Calculated properties

Task: estimate the HSE06 result for hexagonal EuAuAs in No. 194.
Answer: magnetization M 2.33 μ_B/atom
In experiments on EuAuAs (P63/mmc), the saturation moment per atom is 2.267 μB (in a saturating field, along c, 2 K, magnetisation isotherm).

Q: What does PBEsol+SOC give for tetragonal IrNi4 in No. 87?
A: The magnetization M is 0.24 μ_B/atom.

Task: estimate the HSE06 result for cubic TaRuCoAl in No. 216.
Answer: magnetization M 0.25 μ_B/atom

Task: estimate the GGA-PBEsol result for CeCuSi in P63/mmc.
Answer: magnetization M 0.30 μ_B/atom
Experiment gives it a saturation moment per atom of 0.4 μB (powder, 4.2 K, magnetization to 35 T extrapolated to zero field).

Q: What does LAK give for monoclinic Co3Ni in No. 12?
A: The magnetization M is 1.57 μ_B/atom.

Q: What does HSE06 give for tetragonal MoWFe2Pt4 in No. 123 (superlattice period 2 + 2)?
A: The magnetization M is 0.91 μ_B/atom.

Q: What does LDA give for orthorhombic calcium iridate (CaIrO3) in No. 63?
A: The magnetization M is 0.00 μ_B/atom.
In the lab, it shows a saturation moment per atom of 0.008 μB (polycrystal, 5 K, SQUID magnetometry).

Task: estimate the LAK result for a 2D sheet of chromium sulfide chloride (CrSCl) (bilayer, 180° twist, Cl on top of Cl).
Answer: magnetization M 1.00 μ_B/atom

Task: estimate the TASK result for hexagonal gadolinium oxide.
Answer: magnetization M 2.80 μ_B/atom

Q: What does r²SCAN give for MnFeCo2Si2 in P21/c (2 + 2 superlattice)?
A: The magnetization M is 1.11 μ_B/atom.

Task: estimate the LDA result for monoclinic AuMnS2 in No. 13.
Answer: magnetization M 0.50 μ_B/atom

Task: estimate the GGA-PBEsol result for monoclinic MoWFe6 in No. 12 (superlattice period 2 + 2).
Answer: magnetization M 1.29 μ_B/atom

Q: What does PBEsol+SOC give for MnCoFe2 in P4/mmm (1 + 1 superlattice)?
A: The magnetization M is 1.86 μ_B/atom.

Q: What does mBEEF give for orthorhombic TaFe2Ni2Zn in No. 44 (superlattice period 1 + 1)?
A: The magnetization M is 0.81 μ_B/atom.

Q: What does r²SCAN give for Nb4Mn3Fe in Pmmm?
A: The magnetization M is 0.15 μ_B/atom.

Q: What does GGA-PBEsol give for tetragonal Fe2CoNi4W in No. 123 (superlattice period 1 + 1)?
A: The magnetization M is 0.79 μ_B/atom.